First-principles data

Compound, Space group, System, Method, Remark, Result, observed
zinc-blende cadmium(II) telluride, "F-43m, cubic", under biaxial strain of -0.5% in the (001) plane, GGA-PBE, -, "directional harmonic mean hole mass ⟨1/mh*⟩⁻¹ 0.139 m0; energy difference ΔE with respect to the unstrained lattice 0.262 meV per atom; average in-plane normal stress (+ tensile, − compressive) -0.194 GPa", "unstrained CdTe (zincblende, F-43m): hole mass = 0.66 m_e"
B1 magnesium monoxide, -, -, r²SCAN, -, directional harmonic mean hole mass ⟨1/mh*⟩⁻¹ 0.884 m0, -
zinc-blende indium monophosphide, -, under biaxial strain of +1% in the (111) plane, LDA, -, "directional harmonic mean hole mass ⟨1/mh*⟩⁻¹ 0.086 m0; energy difference ΔE with respect to the unstrained lattice 2.246 meV per atom; average in-plane normal stress (+ tensile, − compressive) 1.424 GPa", unstrained InP (F-43m): hole mass = 0.4 m_e (averaged)
ScAgSe2, P-3m1, +0.75% biaxial strain in the (0001) plane, LDA, -, directional harmonic mean hole mass ⟨1/mh*⟩⁻¹ 0.230 m0, -
rock-salt SrS, Fm-3m, +1.5% biaxial strain in the (001) plane, r²SCAN, -, "directional harmonic mean hole mass ⟨1/mh*⟩⁻¹ 0.571 m0; energy difference ΔE with respect to the unstrained lattice 4.544 meV per atom; average in-plane normal stress (+ tensile, − compressive) 1.793 GPa", -
half-Heusler NiTiGe, -, -, GGA-PBEsol, -, directional harmonic mean hole mass ⟨1/mh*⟩⁻¹ 0.878 m0; GH 90.43 GPa; isotropic Young's modulus in the Voigt–Reuss–Hill (VRH) scheme 228.3 GPa; elastic stiffness c11 263.9 GPa; elastic stiffness c12 108.3 GPa, -
BeHg3S4, P-43m, -, GGA-PBEsol, -, directional harmonic mean hole mass ⟨1/mh*⟩⁻¹ 0.862 m0; GH 22.95 GPa; isotropic Young's modulus in the Voigt–Reuss–Hill (VRH) scheme 61.87 GPa; maximum phonon frequency at Γ (simulation cell) 479.8 1/cm; mixing energy relative to HgS and BeS in the F-43m structure 44 meV per atom; polycrystalline Poisson's ratio ν (Hill average) 0.348, -
tetragonal ordered AlP0.5Sb0.5, "P-4m2, tetragonal", "uniaxial ε_[001] = +1.5%, ε⊥ = 0", WC, -, directional harmonic mean hole mass ⟨1/mh*⟩⁻¹ 0.229 m0, -
NaCl-type sodium iodide, -, at 2 GPa, GGA-PBEsol, -, directional harmonic mean hole mass ⟨1/mh*⟩⁻¹ 0.661 m0; GH 12.05 GPa; isotropic Young's modulus in the Voigt–Reuss–Hill (VRH) scheme 31.42 GPa; elastic stiffness c11 58.30 GPa; elastic stiffness c12 10.87 GPa, "NaI (Fm-3m) at ambient pressure: shear modulus = 8.4 GPa, Young's modulus = 22 GPa; NaI (cubic, Fm-3m) at ambient pressure: C11 = 30.2 GPa (single crystal, 298 K), C12 = 9.12 GPa (single crystal)"
2H-stannic sulfide, "P-3m1, trigonal", -, PBE+D3, -, directional harmonic mean hole mass ⟨1/mh*⟩⁻¹ 0.635 m0, -
Al3PAs2, P3m1, -, GGA-PBEsol, -, directional harmonic mean hole mass ⟨1/mh*⟩⁻¹ 0.274 m0; GH 41.26 GPa; isotropic Young's modulus in the Voigt–Reuss–Hill (VRH) scheme 105.0 GPa; elastic stiffness c11 139.9 GPa; elastic stiffness c12 49.67 GPa, -
β-potassium bismuth disulfide, -, -, GGA-PBEsol, doubtful, directional harmonic mean hole mass ⟨1/mh*⟩⁻¹ 1.649 m0, -
B3 zinc monoxide, -, under biaxial strain of +2% in the (001) plane, GGA-PBEsol, -, "directional harmonic mean hole mass ⟨1/mh*⟩⁻¹ 0.306 m0; GH 39.26 GPa; isotropic Young's modulus in the Voigt–Reuss–Hill (VRH) scheme 107.8 GPa; energy difference ΔE with respect to the unstrained lattice 2.386 meV per atom; average in-plane normal stress (+ tensile, − compressive) 1.832 GPa", "unstrained ZnO (P63mc): hole mass = 0.59 m_e (overall value), shear modulus = 44.2 GPa; unstrained ZnO (wurtzite, P63mc): Young's modulus = 124 GPa (Voigt average from measured single-crystal stiffnesses)"
rhombohedral KO3Br, "R3m, rhombohedral", under biaxial strain of +1.2% in the (0001) plane, GLLB-SC, -, directional harmonic mean hole mass ⟨1/mh*⟩⁻¹ 1.417 m0, -
rhombohedral octalithium stannate, "R-3, rhombohedral", -, LDA, doubtful, directional harmonic mean hole mass ⟨1/mh*⟩⁻¹ 1.892 m0, -
trigonal Mg2CaSb2, "P-3m1, trigonal", -, GLLB-SC, -, directional harmonic mean hole mass ⟨1/mh*⟩⁻¹ 0.266 m0, -
tetragonal GaInZnSe4, "I-4, tetragonal", -, GGA-PBEsol, -, directional harmonic mean hole mass ⟨1/mh*⟩⁻¹ 0.240 m0; GH 21.76 GPa; isotropic Young's modulus in the Voigt–Reuss–Hill (VRH) scheme 55.09 GPa; elastic stiffness c11 58.44 GPa; elastic stiffness c12 35.86 GPa; elastic stiffness c13 27.44 GPa, -
trigonal Bi2Mg2Ca, "P-3m1, trigonal", -, GGA-PBEsol, -, directional harmonic mean hole mass ⟨1/mh*⟩⁻¹ 0.092 m0, "hole mass = 0.46 m_e (single crystal, density-of-states mass from room-temperature Seebeck and Hall data)"
cubic caesium silver antimony chloride, -, -, GLLB-SC, -, directional harmonic mean hole mass ⟨1/mh*⟩⁻¹ 0.456 m0, -
tetragonal ordered Ga0.5Al0.5P, "P-4m2, tetragonal", under biaxial strain of +2.4% in the (110) plane, GGA-PBE, -, directional harmonic mean hole mass ⟨1/mh*⟩⁻¹ 0.264 m0, -
tetragonal Al2GaP3, "I-4m2, tetragonal", -, r2SCAN+D3(BJ), -, directional harmonic mean hole mass ⟨1/mh*⟩⁻¹ 0.319 m0, -
trigonal B2NP, "P3m1, trigonal", "biaxially strained by +1.5% in the (0001) plane, cell otherwise fixed", GGA-PBE, -, "directional harmonic mean hole mass ⟨1/mh*⟩⁻¹ 0.336 m0; energy difference ΔE with respect to the unstrained lattice 5.891 meV per atom; average in-plane normal stress (+ tensile, − compressive) 7.554 GPa", -
fluorite cadmium difluoride, -, -, GGA-PBE, -, directional harmonic mean hole mass ⟨1/mh*⟩⁻¹ 2.765 m0, -
orthorhombic AlIn2As3, "Imm2, orthorhombic", -, GGA-PBEsol, doubtful: the gap is so narrow that the bands may be inverted, directional harmonic mean hole mass ⟨1/mh*⟩⁻¹ 0.061 m0, -